According to GGA-PBE, the (0 0 1) face of monoclinic aluminum orthoniobate (6.2 Å film) has a computed smallest direct gap of 3.733 eV. According to GGA-PBEsol, the (0 0 1) face of zirconium titanate (space group C2/m, #12) (14.4 Å film) has a computed smallest direct gap of 2.825 eV. In experiments on bulk ZrTiO4 (alloy, Pbcn), the band gap is 3.65 eV (diffuse reflectance at room temperature). At the GGA-PBE level, the (11-20) surface of Sn2GeSi (space group R3m) (8.7 Å film, hydrogen-capped) shows a computed smallest direct gap of 0.952 eV. According to PBE0@PBE, a sheet of In2SeS (space group R3m) (2 layers) has a computed smallest direct gap of 2.492 eV. At the r²SCAN level, marcasite iron ditelluride (space group Pnnm, #58) shows a computed smallest direct gap of 0.812 eV. At the HSE06@PBE level, Ga2AlPAs2 (space group Imm2, #44) shows a computed smallest direct gap of 1.835 eV. According to HSE06@PBE, the (0 1 0) face of SnSiO4 (space group Cmmm, #65) (12.9 Å film) has a computed smallest direct gap of 3.353 eV. At the DFT-LDA level, 3R-molybdenum(IV) telluride shows a computed smallest direct gap of 1.059 eV. When MoTe2 (P63/mmc) is measured, the smallest direct gap is 1.06 eV (roughly, as the A exciton's energy, at an unstated temperature, by spectroscopic ellipsometry, on exfoliated multilayer flakes). At the TPSS level, the (11-20) face of Cd2SeTe (space group P3m1, #156) (6.7 Å film) shows a computed smallest direct gap of 1.881 eV. At the GGA-PBE level, the (0 0 1) face of A-lanthanum sesquioxide (6.0 Å film) shows a computed smallest direct gap of 4.049 eV. When La2O3 (C-form, Ia-3) is measured, the optical gap is 5.6 eV (film, onset of strong absorption, UV absorption edge). According to HSE06@PBE, the (1 0 0) face of zirconium(IV) oxide (space group P42/nmc, #137) (7.2 Å film) has a computed smallest direct gap of 5.465 eV. In the lab, ZrO2 (tetragonal, P42/nmc) shows a smallest direct gap of 5.87 eV (film, nanostructure, 5 nm layers in Al2O3 nanolaminate, Al2O3 absorption subtracted, optical transmission and reflection). At the PBE+D3(BJ) level, the (1 0 0) face of GeSiO4 (space group Cmmm, #65) (12.3 Å film) shows a computed smallest direct gap of 2.576 eV.